Within SevenNet-l3i5 (machine-learned potential), Sn3Si2 in Imm2 (-0.5% uniaxial strain along [010]) is found to have a volume of 29.0 Å³ per atom.
HfFeGa5 in P4/mmm was studied in PET-OMat-S (machine-learned potential), where its volume equals 16.2 Å³ per atom.
Ba3In2O6 in I4/mmm, no. 139 ([110] axis strained uniaxially by +2%) was studied in r²SCAN, where its volume equals 17.6 Å³ per atom. As measured, unstrained Ba3In2O6 (I4/mmm) has a volume of 17.29 Å³/atom (diffraction).
ordered Ga0.75Al0.25P in R3m, no. 160 was studied in PET-OMAD-S+D3(BJ) (machine-learned potential), where its volume equals 19.7 Å³ per atom.
Within PET-MAD-S 1.6 (machine-learned potential), Mg2V2O7 in P-1 (-3% biaxial strain in the (010) plane) is found to have a volume of 11.7 Å³ per atom. Measurements on unstrained Mg2V2O7 (P-1) find a volume of 12.13 Å³/atom (diffraction).
ScPt2Sn in I4/mmm, no. 139 was studied in PBEsol, where its volume equals 17.4 Å³ per atom. In experiments on ScPt2Sn (Fm-3m), the volume is 17.28 Å³/atom (diffraction).
Within OFR2, HfPb2 in P21/m is found to have a volume of 24.4 Å³ per atom.
Within r²SCAN, TaP in I41md (+0.8% biaxial strain in the (001) plane) is found to have a volume of 15.9 Å³ per atom.